Q: What does HSE06@PBE give for CN4Si2 (space group Aea2) (+2.4% (001) biaxial strain)?
A: The calculated energy gap is 5.74 eV.

Q: What does LDA give for CdZnSn4O10 (space group Amm2) (+2% biaxial strain in the (010) plane, other dimensions held)?
A: The calculated energy gap is 0.61 eV.

Q: What does HSE06@PBE give for MgBa2TeO6 (space group Fm-3m)?
A: The calculated energy gap is 3.47 eV.

Experimentally, In0.5Ga0.5N (alloy, wurtzite, P63mc) has a band gap of 1.75 eV (film, 295 K, optical absorption).
Q: What does PBE give for InGaN2 (space group P3m1) (at 2 GPa)?
A: The calculated energy gap is 0.28 eV.